When Cu2FeGeS4 (I-42m) is measured, the volume is 18.63 Å³/atom (diffraction). With PBEsol, we obtain for stannite-type Cu2FeGeS4 a V/N of 17.8 Å³/atom.

Calculations on Hf4Ga3Al (space group Pmmm) with MACE-MPA-0 (machine-learned potential) (remark: without LO-TO splitting) yield a highest phonon wavenumber at q = 0 (without LO–TO splitting) of 281 1/cm.

With PBEsol, we obtain for trigonal Pb3HfZr2O9 (space group P3m1) ((0001) in-plane biaxial strain of +1.5%) a hole effective mass (harmonic mean over directions) of 0.857 m₀, an elastic strain energy of 5.063 meV atom⁻¹ and a half-trace of the in-plane stress tensor (compression negative) of 3.952 GPa.

Calculations on tetragonal potassium tetrafluoroaluminate (space group I-4m2) with PBE+SOC yield a hole effective mass (harmonic mean over directions) of 4.059 m₀.